compound	space group	theory	average volume per atom [Å3/atom]	lab value
Cl6HgPuTl	P-31c, no. 163	r²SCAN+U	32.9	-
Mg3Rh4Sn	P4/mmm, no. 123	r2SCAN	15.1	-
AmBa2K3O6	C2/m, no. 12	r2SCAN	19.1	-
Li4MnO16P4V3	Pm, no. 6	r²SCAN+U	10.5	-
gamma-Cu3Sn	-	r2SCAN	14.1	Cu3Sn (Cmcm): volume 14.29 Å³/atom (293 K, diffraction)
Np2O9Rb3Sr	P-3m1, no. 164	r2SCAN	16.9	-
Cs2CuF6	I4/mmm, no. 139	r2SCAN	19.8	Cs2CuF6 (Fm-3m): volume 19.41 Å³/atom (diffraction)
Ag2Au8Nb	C2/m, no. 12	r2SCAN	17.4	-
Ba8In3Zn2	P2/m, no. 10	r2SCAN	41.4	-
AgNiSb2	P-3m1, no. 164	r2SCAN	20.6	-
In2MgSrZn2	P-3m1, no. 164	r2SCAN	23.7	-
Pt6Rh2V	C2/m, no. 12	r2SCAN	14.7	-